Simulation summary

Calculations on CsHSe (space group P-1) with PBEsol yield a lattice parameter a of 4.883 Å, a cell length b of 5.534 Å, a c-axis lattice parameter of 7.384 Å, a theoretical density of 3.636 g/cm3, an average distance from each atom to its closest neighbor of 2.072 Å and an average distance between Cs and its 10 nearest neighbours of 3.586 Å. Calculations on Ba2MgO3 (space group Immm) with HSE06 (remark: doubtful: two programs disagree under PBEsol) yield a lattice parameter a of 3.465 Å, a cell length b of 5.216 Å and an average distance from the Mg site to its 6 nearest neighbors of 2.371 Å. With HSE06, we obtain for RbKAu2SeS (space group Amm2) a lattice parameter a of 6.957 Å, a cell length b of 6.679 Å, a c-axis lattice parameter of 8.228 Å, a theoretical density of 5.468 g/cm3, an average distance from each atom to its closest neighbor of 2.690 Å and an average distance between K and its 13 nearest neighbours of 3.737 Å. Calculations on BeCuGaSe3 (space group Cm) with HSE06 yield a lattice parameter a of 12.77 Å, a cell length b of 3.844 Å, a c-axis lattice parameter of 5.506 Å, a theoretical density of 5.161 g/cm3, an average distance from each atom to its closest neighbor of 2.286 Å and a β angle of the conventional unit cell of 115.5 degrees. With r²SCAN, we obtain for GaLi2Mg2O6Tl (space group C2) (ε_biax = -0.75% in the (001) plane) a lattice parameter a of 5.205 Å, a cell length b of 9.059 Å, a c-axis lattice parameter of 5.230 Å, a theoretical density of 6.121 g/cm3, an average distance from each atom to its closest neighbor of 2.047 Å and a minimum first-shell distance around Li of 2.074 Å. Calculations on GeS5Sb2Sn (space group R3m) with rVV10 yield a lattice parameter a of 3.953 Å, a c-axis lattice parameter of 50.07 Å, a theoretical density of 4.375 g/cm3 and an average distance from each atom to its closest neighbor of 2.694 Å. With HSE06, we obtain for AuLiP2 (space group C2/m) a lattice parameter a of 9.234 Å, a cell length b of 3.248 Å, a c-axis lattice parameter of 5.737 Å, a theoretical density of 5.728 g/cm3, an average distance from each atom to its closest neighbor of 2.353 Å and a β angle of the conventional unit cell of 116.4 degrees. Measurements on Na2S (Fm-3m) find a = 6.537 Å and a density of 1.856 g/cm³ (293 K). With PBEsol, we obtain for antifluorite Na2S (space group Fm-3m) a lattice parameter a of 6.491 Å, a theoretical density of 1.896 g/cm3, an average distance from each atom to its closest neighbor of 2.811 Å and an average distance between S and its 8 nearest neighbours of 2.811 Å.